Simulation summary

| compound | space group | system | functional | remark | result | experiment |
|---|---|---|---|---|---|---|
| glaserite-type K3NaO8Se2 | - | - | HSE03 | - | computed band gap 5.65 eV | - |
| manganese aluminium boride MAB phase | - | - | PBEsol | - | electronic density of states near the Fermi level (within about 0.2 eV) 0.549 states/eV per atom; spin polarization ratio near the Fermi energy 16.63 %; largest local spin magnetic moment μ_spin 0.332 μB | ordered moment 0.71 μB (for Mn, 1.6 K, neutron powder diffraction) |
| NbSi4W(100) | C2/m, #12 | 12.1 Å thick | PBE | - | work function 4.26 eV | - |
| MnSiY(100) | P4/nmm, #129 | 9.7 Å thick | r2SCAN | doubtful: it includes the strain energy of another functional's geometry | E_surf 1.70 J m-2 | - |
| AlBNP(11-20) | P3m1, #156 | 11.1 Å thick | r2SCAN | - | nearest-neighbor distance averaged over all atoms 1.724 Å; film thickness (nucleus to nucleus) 10.01 Å; minimum atomic pair distance r_min 1.409 Å | - |
| GeBi2S2Te2 | R3m | - | LDA | - | elastic tensor component C44 37.53 GPa; Poisson's ratio from the Hill-averaged bulk and shear moduli 0.238 | - |
| C2GePb3 | P3m1, #156 | - | PBEsol+D3(BJ) | - | electronic density of states near the Fermi level (within about 0.2 eV) 0.221 states/eV per atom | - |
| bcc Fe | Im-3m | (001) surface, 11.2 Å film | PBEsol | - | work function 4.02 eV | work function 4.67 eV ((001) face) |